Sr2AgAuPSb (space group Cm) by hybrid DFT (HSE06) (remark: doubtful) -> DOS within ~0.4 eV of E_F 0.045 states/eV per atom
Li2Sc2STe3 (space group C2), on the lattice of Li2In2STe3 by optB88-vdW -> calculated lowest direct bandgap 1.939 eV
Mg₄SeTe₃ (space group I4̄2m), (001) biaxial strain, ε_∥ = +1.6%, ε_⊥ = 0 by DFT (r2SCAN) -> average distance from each atom to its closest neighbor 2.703 angstrom, shortest center-to-vertex distance in the Mg coordination polyhedron 2.632 angstrom, d_max from Mg to its first coordination shell 2.835 angstrom
Ruddlesden-Popper K₃Zn₂F₇ by DFT (r2SCAN) -> lattice parameter a 4.050 angstrom, length of lattice vector c 21.09 angstrom, ρ 3.659 g/cm^3, average distance from each atom to its closest neighbor 2.186 angstrom, shortest center-to-vertex distance in the Zn coordination polyhedron 2.007 angstrom, d_max from Zn to its first coordination shell 2.036 angstrom; vs experiment: a = 4.06, c = 21.171 Å (diffraction)
RbScGeCl₆ (space group P312) by r2SCAN+rVV10 (remark: doubtful) -> orientationally averaged effective hole mass (harmonic average) 7.439 m_0
Ga₂TeSe (space group P6̄m2), uniaxial [112̄0] strain of -1.2% by r2SCAN+D3(BJ) -> lowest zone-center optical phonon frequency (negative if imaginary) 17.87 cm⁻¹
NiCu₂In₄ (space group R3̄m), under biaxial strain of +1% in the (0001) plane by DFT (r2SCAN) (remark: without LO-TO splitting) -> highest phonon wavenumber at q = 0 (without LO–TO splitting) 242 cm⁻¹
C16 Al₂Cu by hybrid DFT (HSE06) -> DOS within ~0.2 eV of E_F 0.271 states/eV per atom
La₂GaSi₂Ge (space group P6̄m2), at the lattice parameters of La₂GaAl₂Ge by hybrid DFT (HSE06) -> calculated energy gap 0.00 eV
Zr₆Sn₂O (space group Fm3̄m) by hybrid DFT (HSE06) -> calculated energy gap 0.00 eV
ScZr₂Al (space group I4/mmm) by DFT (PBEsol) -> bulk modulus B 91 GPa
ilmenite-type ZnSiO3 (space group R-3), at 5 GPa by hybrid DFT (HSE06) -> calculated lowest direct bandgap 6.453 eV
InGa₃P₂Bi₂ (space group P4̄m2) by PET-OMAD-S (machine-learned potential) -> lowest zone-center optical phonon frequency (negative if imaginary) 18.60 cm⁻¹
NiRhCu8 (space group P2/m) by hybrid DFT (HSE06) -> calculated energy gap 0.00 eV
Na₂SrI₄ (space group C2/m) by DFT (LDA) -> average volume per atom 36.6 Å³ per atom
Y₂NBi (space group P4/nmm), under biaxial strain of -1% in the (110) plane by DFT (PBEsol) -> DOS within ~0.2 eV of E_F 0.117 states/eV per atom, energy relative to the unstrained structure 2.767 meV per atom, average in-plane stress (σ_xx + σ_yy)/2 (tensile > 0) -1.971 GPa